With GFN1-xTB (tight binding), we obtain for TiMoS4 in P-6m2, No. 187 (ε_biax = -3% in the (0001) plane) (remark: doubtful: it relaxed to a cell whose proportions differ from the given one's by over 8%) an atomic volume of 16.8 A^3/atom.

Calculations on Au2SrSnO4 in P-3m1, No. 164 (ε_biax = +3.6% in the (10-10) plane) with SevenNet-l3i5 (machine-learned potential) yield an atomic volume of 18.2 A^3/atom.

With rev-vdW-DF2, we obtain for HfReS2Se2 in P3m1 an atomic volume of 21.1 A^3/atom.

Calculations on ordered Hf0.75Ti0.25O2 in Cmmm, No. 65 with r2SCAN yield an atomic volume of 10.3 A^3/atom.

Calculations on K4Fe2O5 in P21/c, No. 14 with PBE+U yield an atomic volume of 17.5 A^3/atom.

With TPSS, we obtain for ordered SnSe0.5Te0.5 in R-3m, No. 166 an atomic volume of 29.8 A^3/atom.

With PET-OMat-S (machine-learned potential), we obtain for In2NP in Pmn21, No. 31 an atomic volume of 20.7 A^3/atom.

Calculations on SbMnO3 in P63/mmc, No. 194 with SevenNet-l3i5 (machine-learned potential) yield an atomic volume of 13.5 A^3/atom.

With rev-vdW-DF2, we obtain for LiBS2 in P3m1, No. 156 (ε_[0001] = -2%, uniaxial) an atomic volume of 14.9 A^3/atom.

With PBE, we obtain for K6RhCrF12 in R-3m an atomic volume of 17.7 A^3/atom.

With r2SCAN, we obtain for CaF2-type PtGa2 an atomic volume of 17.4 A^3/atom. When it is measured, the volume is 17.21 Å³/atom (diffraction).

Calculations on TiTaNbN3 in Imm2, No. 44 (ε_[010] = +0.5%, uniaxial) with PET-MAD-S 1.6 (machine-learned potential) yield an atomic volume of 10.3 A^3/atom.

With PBE, we obtain for ordered Hg0.5Zn0.5Ga2S4 in C2, No. 5 (P = 1.5 GPa) an atomic volume of 21.6 A^3/atom.

With EAM (force field), we obtain for AuBe5-type ZrNi5 in F-43m (-0.8% biaxial strain in the (111) plane) an atomic volume of 12.0 A^3/atom.

Calculations on perovskite CsCdF3 with PBE yield an atomic volume of 19.2 A^3/atom.

With PBE, we obtain for NaYF4 in R-3m, No. 166 an atomic volume of 14.3 A^3/atom.